First-principles data

MoS2, sheet, +1% biaxial strain in its plane by GGA-PBEsol → calculated lowest direct bandgap 1.677 eV
VSnSe4 in P3m1, on the lattice of VSnS4 by PBE+D3(BJ) → DOS near EF (about ±0.2 eV) 0.359 states/eV per atom, spin polarization around the Fermi energy 36.15 %, largest single-site spin moment (m_max) 1.070 μB
MoAg in Cmmm, +1.5% shear strain between [010] and [100] by GGA-PBEsol (remark: without LO-TO splitting) → highest Γ-point phonon frequency 211 1/cm
SnGe in I-4m2 by GGA-PBEsol → DOS near EF (about ±0.2 eV) 0.456 states/eV per atom, avg. Fermi velocity vF 12.19 10⁵ m/s
SiO2 in P6222, -3.6% uniaxial strain along [1-100] by GGA-PBEsol (remark: doubtful) → harmonic mean of the directional hole effective masses 2.362 m_e
tetragonal B₂Ga₂InN₅ in I4̄m2 by GGA-PBEsol → ρ 6.010 g/cm³, avg. NN distance rNN 1.782 Å, unit-cell parameter a 2.925 Å, length of lattice vector c 22.34 Å, average N-site bond length (first coordination sphere) 1.789 Å
Föppl-structure LiO, under biaxial strain of -0.75% in the (0001) plane by GGA-PBEsol → out-of-plane strain normal to (0001) 0.134 %
B1 CrN by GGA-PBEsol (remark: not the ground state) → K0 201 GPa [measured: bulk modulus = 257 GPa (powder, 300 K, synchrotron X-ray diffraction in a large-volume press)]
tetragonal BH₄Na in P4₂/nmc, input structure in space group P42/nmc by GW (G0W0@PBEsol) → calculated electronic band gap 9.06 eV
cubic Br₃CsGe in Pm3̄m by GGA-PBEsol → calculated electronic band gap 0.38 eV
Na5MnO4 in Pmn21, spins ferromagnetic by GGA-PBE → volume 13.9 Å³/atom
monoclinic AsGa₄P₃ in Cm, ε_[010] = -1.5%, uniaxial by GGA-PBE → harmonic mean of the directional hole effective masses 0.169 m_e, E(ε) − E(0) 2.034 meV per atom, uniaxial normal stress (compression negative) -1.933 GPa
cubic B₆Ce in Pm3̄m, ε_[111] = +1%, uniaxial by GGA-PBE → net spin moment 0.11 μB/atom
zinc-blende AlN, under biaxial strain of +2% in the (111) plane by GLLB-SC → harmonic mean of the directional hole effective masses 0.721 m_e
trigonal Ca₅Cr₅O₁₄ in P3̄m1 by PBE+U → net spin moment 0.00 μB/atom
PtMgO2 in R-3m by r²SCAN+rVV10 (remark: doubtful) → DOS near EF (about ±0.2 eV) 0.749 states/eV per atom, avg. Fermi velocity vF 2.528 10⁵ m/s
tetragonal Al₂BaCa₃Nb₂O₁₂ in I4mm by r2SCAN meta-GGA → calculated electronic band gap 1.35 eV
WTaSi2 in Pmc21 by LAK (remark: doubtful: it includes the strain energy of another functional's geometry) → ΔEf -0.12 eV per atom
defect chalcopyrite In₂Se₄Zn, under biaxial strain of +2.25% in the (001) plane by PET-OMAD-S (machine-learned potential) → volume 27.0 Å³/atom [measured: unstrained In2Se4Zn (I-4): volume = 26.60 Å³/atom (diffraction)]
tetragonal PW in I4₁md by GGA-PBE (remark: without LO-TO splitting) → highest Γ-point phonon frequency 443 1/cm
trigonal Al₄SSe₃ in P3m1 by r²SCAN+D4 → calculated electronic band gap 1.64 eV
tetragonal Cd₄Se₅Zn in I4̄m2 by HSE06 hybrid DFT → calculated electronic band gap 1.62 eV
hexagonal GaN in P6₃/mmc, pressurized to 1.5 GPa by HSEsol → calculated lowest direct bandgap 2.669 eV [measured: GaN (2H, P63mc) at ambient pressure: band gap = 3.4 eV]
tetragonal Ba₃O₉Sn₂Ta in P4/mmm by SevenNet-0 (machine-learned potential) → ΔEf -2.49 eV per atom
RhPtAl2 in C2/m by GGA-PBEsol → polycrystalline shear wave velocity 2.599 km/s, elastic Debye temperature θD 358.2 K
orthorhombic GePbPt₂ in Pmn2₁ by GGA-PBE → DOS near EF (about ±0.2 eV) 0.382 states/eV per atom
trigonal CaMg₂Sb₂ in P3̄m1 by r2SCAN meta-GGA (remark: without LO-TO splitting) → highest Γ-point phonon frequency 252 1/cm
trigonal CNNbTa in P3m1, ε_[0001] = +0.75%, uniaxial by GGA-PBEsol → volume 13.3 Å³/atom
Al by rSCAN → volume 15.9 Å³/atom [measured: volume = 16.60 Å³/atom (diffraction)]
orthorhombic Li₃O₄Ta in Pmn2₁, +1% strain along [001], no Poisson relaxation by GGA-PBE → conduction-band effective mass 0.69 m_e
rhombohedral Sb₂Te₃ in R3̄m, under biaxial strain of -3% in the (0001) plane by PBE+D3(BJ) → lowest zone-centre optic mode frequency (negative when imaginary) 51.61 1/cm
trigonal LaO₃Y in P3m1, +3% strain along [112̄0], no Poisson relaxation by GGA-PBEsol → avg. NN distance rNN 2.317 Å, smallest first-neighbour distance of lanthanum 2.351 Å, maximum first-shell La–neighbour separation r_max 2.613 Å